DFT results

[r2SCAN meta-GGA] rhombohedral Cu4BaAs2 (R-3m, No. 166), (0001) biaxial strain, ε = -1.6%: lattice constant a = 4.124 Å, lattice constant c = 24.98 Å, density = 7.330 g/cm³, mean distance to the nearest neighbour = 2.559 Å, shortest distance from Cu to its first shell of neighbours = 2.434 Å, longest distance from Cu to its first shell of neighbours = 3.073 Å [expt.: unstrained Cu4BaAs2 (R-3m): a = 4.234, c = 24.475 Å (diffraction)]